First-principles data

Within r²SCAN+rVV10, WVSe2Te2 (space group P3m1, trigonal) (remark: without LO-TO splitting) is found to have a top zone-centre optical mode of 334 1/cm. Pt3Nb (space group Pm-3m, cubic) was studied in N12, where its formation energy from the elements equals -0.51 eV atom⁻¹. α-vanadia (space group Pmmn, orthorhombic) (+0.5% equibiaxial strain in (001)) was studied in r2SCAN meta-GGA, where its longest O–X distance (X = first-shell neighbor) equals 2.032 Å and its strain perpendicular to the (001) plane equals -0.967 %. Within DFT (PBEsol), CuIr2 (space group P-3m1) is found to have a ρ(300 K) of 5.8 uOhm cm. NiAs-type ScTe (space group P63/mmc) (+1.5% uniaxial strain along [11-20]) was studied in DFT-LDA, where its DOS within ~0.2 eV of E_F equals 0.793 states/eV per atom, its E_strain equals 1.327 meV atom⁻¹ and its uniaxial stress σ (positive in tension) equals 1.070 GPa. Within r²SCAN+D3(BJ)-ATM, cubic rhenium(VI) oxide (+0.5% [111] uniaxial strain) is found to have a DOS within ~0.2 eV of E_F of 0.215 states/eV per atom, a Fermi-surface average of v_F of 8.877 10⁵ m/s, an isotropically averaged Drude plasma energy of 5.863 eV, a free-carrier plasma energy in the ab plane of 5.844 eV, a Drude plasma frequency for light polarized along c of 5.902 eV and a ρ × λ (directional average) of 13.00 10⁻¹⁶ Ω m². In experiments on ReO3 (Pm-3m), the plasma energy is 5.5 eV (by Drude analysis of optical data, on a bulk sample). In experiments on unstrained ReO3 (Pm-3m), the plasma energy is 5.5 eV. Within HSE06 hybrid DFT, GaBiAg2O4 (space group P-3m1, trigonal) (remark: without LO-TO splitting) is found to have a top zone-centre optical mode of 639 1/cm. Within GAM, Mo3N2 (space group R-3c, rhombohedral) is found to have a DOS within ~0.2 eV of E_F of 0.599 states/eV per atom. Within PET-OMat-S (machine-learned potential), Al2LuSi2 (space group P-3m1, trigonal) (+0.8% equibiaxial strain in (0001)) is found to have a wavenumber of the lowest-lying optical phonon at the Brillouin zone centre (negative if imaginary) of 142.6 1/cm. GaTi3B (space group Cmcm, orthorhombic) was studied in DFT (PBEsol), where its volume per atom equals 14.4 Å^3/atom. rutile stannic oxide (space group P42/mnm, tetragonal) (ε_biax = -3.6% in the (100) plane, all other strains zero) was studied in r²SCAN+SOC, where its computed lowest direct band-gap energy E_dir equals 2.807 eV. In experiments on unstrained SnO2 (rutile, P42/mnm), the band gap is 3.8 eV (powder, UV-vis-NIR diffuse reflectance). Within SCAN, AlRuMnW (space group F-43m, cubic) is found to have a DOS within ~0.2 eV of E_F of 0.161 states/eV per atom and a Fermi-surface average of v_F of 3.285 10⁵ m/s.